{"formula": "KSrTiOsO6", "sg": "Fddd", "xc": "HSE06 hybrid DFT", "ΔEf [eV atom⁻¹]": -2.27}
{"formula": "Ba(OH)2·3H2O", "sg": "Pm", "xc": "r2SCAN+rVV10", "ΔEf [eV atom⁻¹]": -1.38, "experiment": "Ba(OH)2(H2O)3 (Pnma): formation enthalpy -442 kcal/mol (298 K)"}
{"formula": "MnFeO2(OH)2", "sg": "P21", "xc": "r2SCAN+U", "ΔEf [eV atom⁻¹]": -1.57}
{"formula": "Cs2PbCrCl6", "sg": "I4/mmm", "xc": "r2SCAN+U+rVV10", "ΔEf [eV atom⁻¹]": -1.77}
{"formula": "CoRh2Ir2", "sg": "I4/mmm", "xc": "r2SCAN meta-GGA", "ΔEf [eV atom⁻¹]": 0.03}
{"formula": "BaZrO3", "sg": "Imma", "xc": "r2SCAN+rVV10", "ΔEf [eV atom⁻¹]": -3.67, "experiment": "BaZrO3 (Pm-3m): formation enthalpy -1780 kJ/mol, or -3.689 eV/atom (298 K, Barin's thermochemical tables)"}
{"formula": "BaCo2O4", "sg": "P21/m", "xc": "r2SCAN+U", "ΔEf [eV atom⁻¹]": -1.77}
{"formula": "Pd3TlPbS2", "sg": "R-3m", "xc": "r2SCAN meta-GGA", "ΔEf [eV atom⁻¹]": -0.46}
{"formula": "WBO4", "sg": "I41/a", "xc": "r2SCAN meta-GGA", "ΔEf [eV atom⁻¹]": -2.08}
{"formula": "Nb2SeI6", "sg": "Cc", "xc": "r2SCAN+rVV10", "ΔEf [eV atom⁻¹]": -0.62}
{"formula": "Tl2MgPdF6", "sg": "I4/mmm", "xc": "r2SCAN+rVV10", "ΔEf [eV atom⁻¹]": -2.35}
{"formula": "FeF4", "sg": "Fdd2", "xc": "r2SCAN+U+rVV10", "ΔEf [eV atom⁻¹]": -2.08}
{"formula": "Sr2NiH4", "sg": "C2/c", "xc": "r2SCAN meta-GGA", "ΔEf [eV atom⁻¹]": -0.54}
{"formula": "NaNiO", "sg": "I4/mmm", "xc": "r2SCAN meta-GGA", "ΔEf [eV atom⁻¹]": -1.00}
{"formula": "NaCaMnO4", "sg": "Imma", "xc": "r2SCAN+U", "ΔEf [eV atom⁻¹]": -2.08}
{"formula": "NaNb3O8", "sg": "Pccm", "xc": "r2SCAN meta-GGA", "ΔEf [eV atom⁻¹]": -2.73}
{"formula": "LaCo3Cu2", "sg": "P6/mmm", "xc": "r2SCAN meta-GGA", "ΔEf [eV atom⁻¹]": -0.04}
{"formula": "ThNiPt2", "sg": "Pnma", "xc": "r2SCAN meta-GGA", "ΔEf [eV atom⁻¹]": -0.95}
{"formula": "AgVCl3", "sg": "P63/mmc", "xc": "r2SCAN+U+rVV10", "ΔEf [eV atom⁻¹]": -0.99}
{"formula": "cubic Laves phase SrPd2", "xc": "DFT (PBE)", "ΔEf [eV atom⁻¹]": -0.64}
{"formula": "Pb2CdWO6", "sg": "Pmn21", "xc": "r2SCAN+rVV10", "ΔEf [eV atom⁻¹]": -1.79}
{"formula": "Bi2Mn2Se5", "sg": "P-3m1", "xc": "r2SCAN+rVV10", "ΔEf [eV atom⁻¹]": -0.63}
{"formula": "Li6Mn3O2F8", "sg": "P-4m2", "xc": "r2SCAN+U", "ΔEf [eV atom⁻¹]": -2.82}
{"formula": "ThOs2Si2", "sg": "I4/mmm", "case": "no spin", "xc": "r2SCAN meta-GGA", "ΔEf [eV atom⁻¹]": -0.83}